According to r2SCAN0, rhombohedral CuFeO<sub>2</sub> (remark: in its own antiferromagnetic order) has a net magnetic moment μ of 0.00 Bohr magnetons per atom. Experimentally, it has a saturation moment per atom of 1.25 μB (delafossite, rhombohedral, powder, in a saturating field, 8 K, pulsed-field magnetization).
At the r2SCAN+rVV10 level, monoclinic PaOBr (No. 10) shows an E_above_hull of 11 meV per atom, an atomisation energy per atom of 6.39 eV per atom, a crystallographic density D<sub>x</sub> of 8.16 g/cm^3 and a ΔE<sub>f</sub> with SOC of -2.658 eV per atom.
According to r²SCAN, rhombohedral Sr<sub>2</sub>RhIrZn<sub>6</sub> (No. 166) has an electric field gradient V<sub>zz</sub> at Ir of -1.58 ×10²¹ V/m², an EFG asymmetry (Ir) of 0.00, an Ir quadrupolar coupling constant C<sub>Q</sub> (absolute value) of 31.2 MHz and a max. NQR freq. (Ir) of 15.6 MHz.
According to r²SCAN, SiGe with an a-BaO overlayer (remark: a learned potential made the glass; this method failed its lab check) has a density of the dielectric of 5.281 g/cm^3 and an ε<sub>inf</sub> (insulator) of 3.736.
At the r2SCAN+SOC level, tetragonal Fe<sub>2</sub>Ni<sub>5</sub>Al (No. 139) shows an orbital moment μ<sub>L</sub> of Fe for spins parallel to the c axis of 0.052 Bohr magnetons and an orbital moment μ<sub>L</sub> of Fe for spins parallel to the a axis of 0.047 Bohr magnetons.
At the r²SCAN level, KH2PO4 (Fdd2) shows an rms vibrational amplitude of P in the a direction at 298 K of 0.107 Å, a root-mean-square displacement of phosphorus atoms along b at 298 K of 0.110 Å, a 298 K rms displacement ⟨u_c²⟩^(1/2) of phosphorus atoms of 0.110 Å, an rms vibrational amplitude of O in the a direction at 298 K of 0.126 Å, a root-mean-square displacement of oxygen atoms along b at 298 K of 0.128 Å and a 298 K rms displacement ⟨u_c²⟩^(1/2) of oxygen atoms of 0.138 Å.
At the r²SCAN level, Y3Mg3Rh2Au (P-62m) shows an electric field gradient V<sub>zz</sub> at Au of 13.5 ×10²¹ V/m², an EFG asymmetry (Au) of 0.00, an Au quadrupolar coupling constant C<sub>Q</sub> (absolute value) of 178 MHz and a max. NQR freq. (Au) of 89.1 MHz.
According to r²SCAN, Sr5MgZn2 (I4/mcm) has an electric field gradient V<sub>zz</sub> at Mg of -0.49 ×10²¹ V/m², an EFG asymmetry (Mg) of 0.25, a Mg quadrupolar coupling constant C<sub>Q</sub> (absolute value) of 2.36 MHz, a max. NQR freq. (Mg) of 0.699 MHz, an electric field gradient V<sub>zz</sub> at Zn of -3.69 ×10²¹ V/m² and an EFG asymmetry (Zn) of 0.24.
According to r2SCAN+SOC, hexagonal LaPdP (No. 194) (remark: The undoped crystal's own electrons and holes change the coefficient by 10 μV/K or more up to 10²⁰ per cm³ at 300 K, up to 10²¹ at 600 K and up to 10²¹ at 900 K, and the second set's often at heavier doping and lower temperature too. Those values, of which some even have their sign reversed, hang on the overlap, and on giving electrons and holes the same relaxation time. r2SCAN can close a real gap. HSE06 gives these bands no gap) has an a-axis Seebeck coefficient α<sub>a</sub> (undoped, T = 900 K) of 3 μV K⁻¹.
According to r²SCAN, tetragonal Nb<sub>6</sub>MoFe (No. 139) has a mean spins by Hirshfeld partitioning (Fe) of 2.02 μB.
According to r²SCAN, a neutral Mg monovacancy (VMg) in trigonal Mg<sub>6</sub>Ir<sub>2</sub>Pd (No. 164) (site 2d at 1/3 2/3 0.43, Mg-rich) (remark: ends as Pd on Mg's site, 4.5 Å from a vacancy of Pd) has an energy of formation of 0.55 eV.
According to r2SCAN+SOC, tetragonal Ni<sub>9</sub>IrZn<sub>2</sub> (No. 123) has an orbital moment μ<sub>L</sub> of Ir for spins parallel to the c axis of 0.105 Bohr magnetons and an orbital moment μ<sub>L</sub> of Ir for spins parallel to the a axis of 0.132 Bohr magnetons.
At the r2SCAN+rVV10 level, monoclinic C<sub>18</sub>H<sub>8</sub>N<sub>2</sub> (No. 14) shows a mean Bader charge on hydrogen atoms of 0.06 e.
At the r²SCAN level, the 197Au Mössbauer effect in monoclinic Sc<sub>4</sub>Au<sub>2</sub>In<sub>5</sub> (No. 10) shows a gold quadrupole splitting Δ of 2.43 mm/s, an electric field gradient V<sub>zz</sub> at Au of 20.5 ×10²¹ V/m² and an EFG asymmetry (Au) of 0.86.
According to HSE06+SOC, In0.4375Al0.5625P/Al0.6875Ga0.3125As on GaAs(001) has a conduction band offset ΔE<sub>c</sub> (positive if lower in In<sub>0.4375</sub>Al<sub>0.5625</sub>P) of 0.139 eV.
According to r2SCAN with HSE06 band edges, a F-on-O substitution (FO) in tetragonal YNbO<sub>4</sub> (in the growth that favours it most) has a formation energy ΔE<sub>f</sub> with the Fermi level at the center of the bandgap of -0.40 eV.
At the r²SCAN level, Si<sub>3</sub>Ge with an a-Sc<sub>0.9</sub>Si<sub>0.1</sub>O<sub>1.55</sub> overlayer (remark: a learned potential made the glass; this method failed its lab check) shows a density of the dielectric of 3.573 g/cm^3 and an ε<sub>inf</sub> (insulator) of 3.965.
According to r²SCAN, tetragonal Sc<sub>2</sub>IrIn (No. 123) has an Ir quadrupolar coupling constant C<sub>Q</sub> (absolute value) of 159 MHz and a max. NQR freq. (Ir) of 79.5 MHz.
At the r²SCAN level, hexagonal TiRhIr (No. 194) shows an electric field gradient V<sub>zz</sub> at Ir of -5.68 ×10²¹ V/m², an EFG asymmetry (Ir) of 0.00, an Ir quadrupolar coupling constant C<sub>Q</sub> (absolute value) of 112 MHz and a max. NQR freq. (Ir) of 56.0 MHz.
According to r2SCAN with HSE06 band edges, a Cr-on-Sc substitution (Cr<sub>Sc</sub>) in zircon-type ScVO<sub>4</sub> (No. 141) has a (0/−) acceptor level below the conduction band of 0.37 eV.
At the r²SCAN level, the 193Ir Mössbauer effect in tetragonal YIr<sub>2</sub>Ge<sub>2</sub> (No. 139) shows an iridium quadrupole splitting Δ of -0.60 mm/s, an electric field gradient V<sub>zz</sub> at Ir of -3.90 ×10²¹ V/m² and an EFG asymmetry (Ir) of 0.00.
According to r²SCAN, the 197Au Mössbauer effect in hexagonal AuCr<sub>2</sub>HS<sub>4</sub> (No. 187) has a gold quadrupole splitting Δ of -5.03 mm/s, an electric field gradient V<sub>zz</sub> at Au of -47.4 ×10²¹ V/m² and an EFG asymmetry (Au) of 0.00.
According to HSE06+SOC, holes in Ba2SrTe3 (P-3m1) has a maximum S²σ/τ at 600 K of 16 ×10¹⁰ W/(m K² s) and a maximum S²σ/τ at 900 K of 28 ×10¹⁰ W/(m K² s).
According to r²SCAN, a CoPt/4H-SiC(0001) Schottky junction has an interface energy of 0.69 J/m2.